C8H12Cl6N6O2Sn (P-1): theory against experiment

Volume. Calculations give 12.09 Å³/atom with r2SCAN+rVV10. Measurements give 12.55 Å³/atom (295 K, diffraction).